First-principles data

Formula; Space group; System; Method; Remark; Result; experiment
ScTiGa; P4/nmm; -; DFT-LDA; -; magnetic moment 0.02 μB/atom; -
1T-NbS2; -; -; r2SCAN meta-GGA; -; density of states within about 0.4 eV of the Fermi level 0.519 states/eV per atom; -
CrSCl; -; 2D form, bilayer, parallel stacking, Cl over Cl; LDA (VWN); -; magnetic moment 1.00 μB/atom; -
Ta4WRu3; P4/mmm; -; PET-MAD-S 1.6 (machine-learned potential); -; formation energy -0.32 eV/atom; -
Ca2AuO3; C2/m; -; r2SCAN meta-GGA; -; density of states within about 0.4 eV of the Fermi level 0.086 states/eV per atom; -
HfNbPt2Si2; Pmn2_1; -; PET-MAD-S 1.6 (machine-learned potential); -; formation energy -1.03 eV/atom; -
Ti2RhAu3; P4mm; -; DFT (PBEsol); -; formation energy -0.54 eV/atom; -
Sr2CeZrN4; P2/c; (2,2) superlattice; DFT (PBEsol); doubtful; electron effective mass 0.43 m_e; -
Ta4CoNi; Cmme; 1 + 1 superlattice; DFT (PBEsol); -; volume 15.1 Å³/atom; -
CoNiFe2; Imm2; -; DFT (PBEsol); -; "spin polarisation near the Fermi level -5.65 %; largest spin moment on one atom 2.141 μB"; -
MgYCuP2; P3m1; -; DFT (PBEsol); -; bulk modulus 82 GPa; -
Y4CdPdAg2; P4/nmm; (2,2) superlattice; PET-OMAD-S (machine-learned potential); -; volume 22.8 Å³/atom; -
Co2PdNi3; P3m1; -; DFT (PBEsol); -; magnetic moment 0.94 μB/atom; -
SmAgPb; P6_3mc; -; PBEsol+SOC; -; "density of states within about 0.4 eV of the Fermi level 2.685 states/eV per atom; largest spin moment on one atom 5.407 μB; largest orbital moment on one atom, in size 2.057 μB"; -
RuPt4Au; Amm2; -; HISS; -; density of states within about 0.4 eV of the Fermi level 0.882 states/eV per atom; -
CsRbMg2Sb2; P4mm; -; HSE06 hybrid DFT; -; "elastic constant C33 22.45 GPa; elastic constant C44 8.52 GPa; Poisson's ratio (Hill average) 0.227; longitudinal speed of sound in a polycrystal 2.990 km/s; transverse speed of sound in a polycrystal 1.777 km/s; elastic Debye temperature 178.0 K"; -
NbMoCN; P-3m1; (2,2) superlattice; PET-OMat-S (machine-learned potential); -; volume 10.9 Å³/atom; -
MnSeS; P3m1; (3,3) superlattice; mBEEF; doubtful: it includes the strain energy of another functional's geometry; formation energy -0.58 eV/atom; -
ScNi; Pm-3m; -; DFT (PBEsol); -; volume 15.2 Å³/atom; volume 15.94 Å³/atom (diffraction)
Nd2InAl; P4/mmm; -; DFT (PBEsol); -; volume 26.0 Å³/atom; -
MgAl2Se2S2; C2; 1 + 1 superlattice; r2SCAN meta-GGA; -; hole mass (harmonic mean over directions) 1.219 m_e; -
Zr8FeNiCo2; P422; (1,1) superlattice; EAM (force field); doubtful: it relaxed to a cell whose proportions differ from the given one's by over 8%; "shear modulus (Hill average) 37.53 GPa; Young's modulus (Hill average) 102.6 GPa; Poisson's ratio (Hill average) 0.366; longitudinal speed of sound in a polycrystal 4.913 km/s; transverse speed of sound in a polycrystal 2.255 km/s; elastic Debye temperature 288.4 K"; -
Cs2Zn2AsP; P-3m1; (2,2) superlattice; WC; doubtful: it includes the strain energy of another functional's geometry; formation energy -0.42 eV/atom; -
CdTi2C; R-3m; -; DFT-LDA; -; "reflectance at 589 nm 48.16 %; refractive index at 589 nm 2.799; extinction coefficient at 589 nm 2.676; refractive index at 193 nm 1.043; extinction coefficient at 193 nm 2.147"; -